{"formula": "fct PtFe", "xc": "AM05", "atomic volume [Å³ per atom]": 13.3, "experiment": "volume 13.70 Å³/atom (diffraction)"}
{"formula": "WTaN2", "sg": "P3m1", "xc": "PBEsol", "calculated density [g/cm³]": 13.34, "average nearest-neighbor distance [Å]": 1.961, "a [Å]": 3.030, "cell length c [Å]": 6.150, "mean distance d_avg of the 4 nearest atoms from the Ta site [Å]": 2.047}